formula  symmetry  lab value  functional  remark  result
Sr3Ta2O8  C2/c, monoclinic  -  HSE  -  calculated E_g^dir 5.67 eV; bandgap calculated with spin–orbit coupling (SOC) 5.66 eV; density ρ 6.28 g/cm3; energy above the lowest-energy combination of other phases 48 meV atom⁻¹
ZnSnO2F2  Pmmm  -  HSE  -  calculated E_g^dir 3.29 eV
CsZrTiNbO7  P-1  -  r2SCANh  -  calculated E_g^dir 4.71 eV; density ρ 4.33 g/cm3
Mg6(NO3)(OH)7F4  P21  -  HSE  -  calculated E_g^dir 4.95 eV
magnesia  F-43m, cubic  MgO (Fm-3m): band gap 7.8 eV (direct)  HSE  -  calculated E_g^dir 5.27 eV
HfWRe2N6  C2221, orthorhombic  -  HSE  -  calculated E_g^dir 0.54 eV
Na2TaNbO4  P-6m2, hexagonal  -  HSE  -  calculated E_g^dir 2.22 eV
lead(IV) sulfide  P-3m1, trigonal  -  HSE  -  calculated E_g^dir 0.98 eV; bandgap calculated with spin–orbit coupling (SOC) 0.91 eV
β-cristobalite silicon dioxide  I-42d, tetragonal  SiO2 (P42/mnm): optical gap 8.75 eV (single crystal, 290 K, optical absorption threshold); SiO2 (amorphous, fused quartz): density 2200 kg/m³ (298 K)  HSE  -  calculated E_g^dir 7.59 eV; density ρ 2.16 g/cm3; energy above the lowest-energy combination of other phases -376 meV atom⁻¹
Ba2RuC18H18Cl6  P-1, triclinic  -  HSE  -  calculated E_g^dir 3.40 eV; bandgap calculated with spin–orbit coupling (SOC) 3.30 eV
strontium tetraborate  Pmn21, orthorhombic  optical gap 10.33 eV (orthorhombic Pmn21, optical absorption edge)  HSE  -  calculated E_g^dir 9.59 eV; bandgap calculated with spin–orbit coupling (SOC) 9.22 eV
Ba3Hf2O7  I4/mmm, tetragonal  -  HSE  -  calculated E_g^dir 5.29 eV; bandgap calculated with spin–orbit coupling (SOC) 5.17 eV
Föppl-structure lithium peroxide  -  optical gap 3.0 eV (powder, 295 K, UV/Vis diffuse reflectance)  HSE  -  calculated E_g^dir 4.40 eV
Nd2O2(SO4)  C2/c, monoclinic  -  HSE  4f levels left out  calculated E_g^dir 6.97 eV
Ga3AlTeSe3  P3m1, trigonal  -  r2SCAN+D4  -  calculated E_g^dir 0.99 eV
RbCuS  P63/mmc, hexagonal  -  HSE  -  calculated E_g^dir 1.52 eV; density ρ 4.22 g/cm3; energy above the lowest-energy combination of other phases 84 meV atom⁻¹